Computed values

formula & symmetry & system & method & volume [Å³ per atom] & experimental value \\
\hline
AgAlSe2 & P4_2/m, no. 84 & - & LAK & 31.7 & AgAlSe2 (I-42d): volume 23.83 Å³/atom (diffraction) \\
Na2BePbP2 & P3m1, no. 156 & biaxial ε∥ = -3%, (0001) plane & r²SCAN & 20.8 & - \\
Pd3Co7 & C2/m, no. 12 & - & PBEsol & 11.8 & - \\
FeRuPt4Ni4 & P4mm, no. 99 & biaxial ε∥ = +0.75%, (110) plane & PBEsol & 12.8 & - \\